rhombohedral CaMg3(CO3)4 (space group R32)
functional: r2SCAN
remark: without LO-TO splitting
highest phonon wavenumber at q = 0 (without LO–TO splitting): 1512 cm-1

monoclinic Ba2Ni(OH)6 (space group P21/c)
functional: r2SCAN+U
remark: without LO-TO splitting
highest phonon wavenumber at q = 0 (without LO–TO splitting): 3732 cm-1

cubic perovskite LiEuH3
functional: r2SCAN
remark: without LO-TO splitting
highest phonon wavenumber at q = 0 (without LO–TO splitting): 1155 cm-1

tetragonal Nb3Te2 (space group I4/mmm)
functional: r2SCAN+rVV10
remark: without LO-TO splitting
highest phonon wavenumber at q = 0 (without LO–TO splitting): 269 cm-1

triclinic ZnV2O6 (zinc metavanadate) (space group P-1)
functional: r2SCAN
remark: without LO-TO splitting
highest phonon wavenumber at q = 0 (without LO–TO splitting): 1015 cm-1
expt.: ZnV2O6 (C2/m): highest zone-centre phonon = 914 cm⁻¹ (powder, Raman)

monoclinic Ag2Al2TeSe3 (space group C2)
functional: r2SCAN+rVV10
remark: without LO-TO splitting
highest phonon wavenumber at q = 0 (without LO–TO splitting): 358 cm-1

monoclinic Ca2MoO5 (space group C2)
functional: r2SCAN
remark: without LO-TO splitting
highest phonon wavenumber at q = 0 (without LO–TO splitting): 818 cm-1

hexagonal SrAs2O6 (space group P63/mcm)
functional: r2SCAN
remark: without LO-TO splitting
highest phonon wavenumber at q = 0 (without LO–TO splitting): 779 cm-1

triclinic SrY2Si3O10 (space group P-1)
functional: r2SCAN
remark: without LO-TO splitting
highest phonon wavenumber at q = 0 (without LO–TO splitting): 1043 cm-1

tetragonal SrSnO3 (strontium tin oxide) (space group P4/mbm)
functional: r2SCAN
remark: has imaginary modes; without LO-TO splitting
highest phonon wavenumber at q = 0 (without LO–TO splitting): 752 cm-1

triclinic SrVO3 (space group P-1)
functional: r2SCAN+U
remark: without LO-TO splitting
highest phonon wavenumber at q = 0 (without LO–TO splitting): 823 cm-1

orthorhombic Ba2ZnAs2 (space group Ibam)
functional: r2SCAN+rVV10
remark: without LO-TO splitting
highest phonon wavenumber at q = 0 (without LO–TO splitting): 197 cm-1